Simulation summary

CuCd2Al (#6) was studied in MACE-MPA-0 (machine-learned potential), where its volume equals 19 Å³/atom.

Al3GaO6 (#8) (-4.5% biaxial strain in the (010) plane, other dimensions held) was studied in PBEsol, where its mean electron mass equals 0.37 m_e.

Within MS2, Sn4C3Ge (Amm2) (remark: doubtful: it includes the strain energy of another functional's geometry) is found to have an energy of formation of 0.8 eV/atom.

Within PBEsol, NaLiNb2O6 (#146) (-1% uniaxial strain along [0001]) is found to have a calculated smallest direct gap of 3.145 eV.

A freestanding sheet of WMoS4 (+3% uniaxial strain in its plane, at right angles to a shortest lattice vector, other dimensions held) was studied in GFN1-xTB (tight binding), where its calculated band gap equals 1.4 eV.

In2O3 (Pbcn) (-1.5% biaxial strain in the (100) plane) was studied in PET-MAD-S 1.6 (machine-learned potential), where its volume equals 12 Å³/atom. In the lab, unstrained In2O3 (R-3c) shows a volume of 12.61 Å³/atom (diffraction).

Cd8S7Se (#156) (+4.5% uniaxial strain along [1-100]) was studied in PBEsol+D3(BJ), where its energy relative to the unstrained cell equals 7.323 meV/atom and its uniaxial stress, positive in tension equals 2.206 GPa.

TiFePd3Ni3 (#115) was studied in SevenNet-l3i5 (machine-learned potential), where its lowest optical phonon at the zone centre (negative if imaginary) equals 86.65 cm⁻¹.